Simulation summary

At the r²SCAN level, CdIn2GeAs4 (110) (No. 121) shows a r2SCAN molecular adsorption energy of NH3 of -1.02 eV.
According to r²SCAN, Y15CoSe16S16 (P1) has an enthalpy of formation of -1.82 eV atom⁻¹.
At the r²SCAN level, W3Re (No. 225) shows an enthalpy of formation of 0.03 eV atom⁻¹.
According to HSE, ordered Ga0.75Al0.25N (No. 115) has a calculated bandgap energy of 3.53 eV. Measurements on Ga0.75Al0.25N (alloy, P63mc) find a band gap of 3.95 eV (film, 106 nm, 300 K, spectroscopic ellipsometry).
At the r2SCAN+rVV10 level, Ag2ZnF4 (No. 55) shows a cell volume per atom of 12.8 Å³ per atom.
According to r2SCAN, of the electrons alone, at long wavelengths, arsenic dioxide (No. 62) has an optical anisotropy Δn of 0.425 and a refractive index of 1.937.
At the G0W0 with the Bethe-Salpeter equation (from r2SCAN) level, BaSi4O9 (No. 188) (remark: estimated for the indirect exciton, with the direct one at 7.07 eV) shows a calculated optical gap E_opt from G_0W_0 plus the Bethe-Salpeter equation of 6.85 eV.
According to r²SCAN, Y7Cu3Te12 (No. 1) has a bulk modulus K of 39 GPa.
At the GGA-PBEsol level, ordered Sr0.25Ca0.75NiS2O8 (100) (No. 5) shows a γ_surf of 0.44 J m-2.
At the r2SCAN+rVV10 level, MgRu2Sb (331) (No. 225) shows a WF of 4.25 eV.
At the r²SCAN level, Sc4Pt3Ga (No. 160) shows a modulus of rigidity (G) of 34 GPa and a Young's modulus of elasticity of 95 GPa.
According to r²SCAN, CaNbO4 (No. 2) has an enthalpy of formation of -2.87 eV atom⁻¹.
According to r²SCAN, ZrFeSb (No. 216) has an enthalpy of formation of -0.43 eV atom⁻¹.
According to r2SCAN+rVV10, TiTa8 (No. 139) has a calculated bandgap energy of 0.00 eV.
According to r²SCAN, La3Pt4In4 (No. 71) has a cell volume per atom of 23.3 Å³ per atom.
At the HSE level, Pt11SiS24 (No. 148) shows a calculated bandgap energy of 1.11 eV.